Simulation summary

Q: What does DFT (r2SCAN) give for trigonal ordered Sn1.5Si0.5C (P3m1) (-2.4% (0001) biaxial strain)?
A: The calculated energy band gap is 0.00 eV.

Task: estimate the r2SCAN+SOC result for hexagonal SnTlIn2Ti12 (P-6m2) (+1.5% [0001] uniaxial strain).
Answer: calculated energy band gap 0.00 eV

Q: What does hybrid DFT (HSE06) give for rhombohedral ordered Si0.5Ge0.5 (R3m)?
A: The calculated energy band gap is 1.03 eV.
In experiments on Si0.5Ge0.5 (alloy, amorphous), the optical gap is 1.45 eV (film, hydrogenated a-Si,Ge:H, about 50 at.% Ge, glow discharge, Tauc plot).

Q: What does hybrid DFT (HSE06) give for a sheet of GaTe?
A: The calculated energy band gap is 2.27 eV.

Task: estimate the hybrid DFT (HSE06) result for rhombohedral GeCr2SiTe6 (R3).
Answer: calculated energy band gap 0.80 eV

Task: estimate the DFT (r2SCAN) result for h-ScN (P6_3/mmc).
Answer: calculated energy band gap 0.81 eV
Experiment gives ScN (rock salt, Fm-3m) a band gap of 1.2 eV (ARPES).

Task: estimate the DFT (LDA) result for trigonal ordered SnS1.5Se0.5 (P3m1) (under +2.25% shear between [11-20] and [1-100]).
Answer: calculated energy band gap 0.29 eV

Q: What does RPBE give for monoclinic AlGaIn2Se6 (Cm)?
A: The calculated energy band gap is 0.74 eV.